Computed values

| Crystal | Space group | System | experimental value | Theory | Remark | Bulk modulus B [GPa] |
|---|---|---|---|---|---|---|
| ordered Mg₀.₂₅Hg₀.₇₅Se₀.₅Te₀.₅ | P3m1 | - | - | PET-OMat-S (machine-learned potential) | - | 37 |
| AuNi₂ | I4/mmm | - | - | EAM (force field) | - | 141 |
| CaF2-type PtGa₂ | - | - | - | PBE | - | 108 |
| GaAs | Pa-3 | fixed InAs cell | unstrained GaAs (cubic, F-43m): bulk modulus 75 GPa | PBE | - | 19 |
| ordered Mg₀.₇₅Zn₀.₂₅O | R-3m | - | - | r²SCAN+rVV10 | - | 176 |
| wurtzite CdTe | P6₃mc | - | CdTe (F-43m): bulk modulus 43.7 GPa | LDA | - | 45 |
| AlYO₃ | P3m1 | - | AlYO3 (GdFeO3-type perovskite, Pnma): bulk modulus 192 GPa (isothermal, from high-pressure compression) | PBE | - | 75 |
| Cd₂HfSiN₄ | Pc | - | - | SevenNet-0 (machine-learned potential) | - | 131 |
| LuGaO₃ | P6₃cm | - | - | r²SCAN | - | 185 |
| Ba₂FeTaO₆ | P4/mmm | - | - | PET-OMat-S (machine-learned potential) | not the ground state | 142 |
| face-centered cubic Ru | - | - | Ru (P63/mmc): bulk modulus 321 GPa | GFN1-xTB (tight binding) | - | 214 |
| Sn₃Ge₂Si | Cm | - | - | PET-MAD-S 1.6 (machine-learned potential) | - | 51 |
| B1 InN | - | - | bulk modulus 163 GPa (rock-salt, high-pressure phase, zero-pressure value, energy-dispersive XRD) | r²SCAN | - | 188 |
| rock salt CdS | Fm-3m | - | CdS (wurtzite, P63mc): bulk modulus 62 GPa (298 K) | optB88-vdW | - | 75 |
| wurtzite MgS | - | - | MgS (Fm-3m): bulk modulus 78.9 GPa (powder, high-pressure equation of state) | PBE | - | 56 |
| SiO2 | Pna21 | - | SiO2 (amorphous, vitreous silica): bulk modulus 37.4 GPa (298 K) | SevenNet-0 (machine-learned potential) | - | 20 |